DFT (r2SCAN) gives tantalum diselenide (P63/mmc, No. 194) (remark: doubtful: it includes the strain energy of another functional's geometry) a heat of formation of -0.91 eV/atom.
DFT (r2SCAN) gives SnSiO4 (Cmmm, No. 65) an average volume per atom of 9.8 A^3/atom.
DFT-PBEsol predicts that P substituting for Ge (site 2 of 2) in R8 Ge (R-3) (1 in 32) has a substitutional energy of 0.21 eV.
DFT (LDA) predicts that a (11-20) film of yttrium diboride (~10 Å thick, outermost Y replaced by Hf) has an electron work function of 4.17 eV.
PW91 gives a Cs2ClI(11-20) slab (R-3m, No. 166) (10.0 Å slab) a valence band maximum below the vacuum level of 5.11 eV.
DFT-PBE predicts that manganese at the iron position in C15 Fe2Hf (Fd-3m, No. 227) (25% Mn doping) has a lattice parameter a of 6.986 angstrom, a ⟨dNN⟩ (dopant site, 6-fold coordination) of 2.480 angstrom and a volumetric strain based on volume per atom of 0.218 %.
PBE+D4 predicts that a sheet of antimony telluride (R-3m, No. 166) (thickness 1 layer) has a theoretical min. direct gap of 0.963 eV.
DFT-PBE predicts that a 3C-silicon carbide(110) slab (H-terminated 6.2 Å slab) (remark: doubtful: it includes the strain energy of another functional's geometry) has a surface energy γ relative to the bulk crystal and gas-phase H2 of -0.070 J/m^2.
DFT (r2SCAN) gives a neutral In vacancy (site 5 of 6) in In6PAs5 (Cm) (36-atom cell, from the pure elements) a formation energy E_f of 3.99 eV.
PET-OMat-S (machine-learned potential) predicts that a sheet of SbAsP2 (P1, No. 1) (thickness 1 layer) (remark: doubtful: it includes the strain energy of another functional's geometry) has a heat of formation of 0.13 eV/atom.
HSE06@PBE predicts that a sheet of β-indium monoselenide (P63/mmc, No. 194) (thickness 1 layer) has a valence band maximum below the vacuum level of 6.37 eV.
DFT-PBE gives Ga3In2As5 (Cm, No. 8) a lattice parameter a of 7.264 angstrom, a b-axis length of 4.194 angstrom and a c lattice constant of 17.32 angstrom.
DFT-PBE gives AlIn4P5 (I-4, No. 82) a theoretical min. direct gap of 0.916 eV. In experiments on Al0.2In0.8P (P63mc), the band gap is 1.8 eV (nanostructure, 300 K, broad cathodoluminescence peak assigned to the shell).
optB86b-vdW gives a L12 AuCu3(111) slab (8.6 Å slab) (remark: doubtful: the k-mesh, or the interpolation on it, may be too coarse) an electron work function of 5.08 eV.
PBE+D3(BJ) gives the neutral iridium self-interstitial in IrRuBr6 (P-31m, No. 162) (vs. pure elements, 24 atoms/cell) a formation energy E_f of 3.27 eV.
DFT-PBE gives a CsCl-type rubidium bromide(110) slab (14.4 Å slab) an EA of 1.21 eV.
PET-OMat-S (machine-learned potential) predicts that In substituting for Ga in α-Ga2O3 (R-3c) (1 in 16) has a substitutional energy of 1.02 eV.
DFT (LDA) predicts that Ga2TeSe (R3m, No. 160) has a theoretical band gap of 0.46 eV. In the lab, GaTe0.5Se0.5 (alloy, monoclinic, C2/m) shows a band gap of 1.8 eV (nanostructure, photoluminescence).
DFT (LDA) gives a ZrHfAs4(100) slab (Pmn21, No. 31) (5.5 Å slab) a surface energy σ of 1.58 J/m^2.
LAK gives the (0001) surface of C40 CrSi2 (P6222) (6.3 Å film) a theoretical band gap of 0.00 eV. Experiment gives bulk CrSi2 (P6222) a band gap of 0.3 eV (300 K).
DFT-PBEsol predicts that cobalt at the lithium position in lithium nitrate (R-3c, No. 167) (1 in every 8 substituted) has a lattice parameter a of 4.672 angstrom, a c lattice constant of 14.85 angstrom, a ⟨dNN⟩ (dopant site, 6-fold coordination) of 2.056 angstrom and a volumetric strain based on volume per atom of -0.946 %.
DFT-PBEsol predicts that Mg2CdHg3S6 (Cm) has an effective mass of electrons of 0.08 m_e.
PET-OMat-S+D3(BJ) (machine-learned potential) gives Ga3InN4 (P-43m, No. 215) an average volume per atom of 12.5 A^3/atom.
B3LYP gives hexagonal lanthanum chloride (P63/m, No. 176) a theoretical band gap of 6.08 eV. In the lab, LaCl3 (P63/m) shows a band gap of 7.0 eV.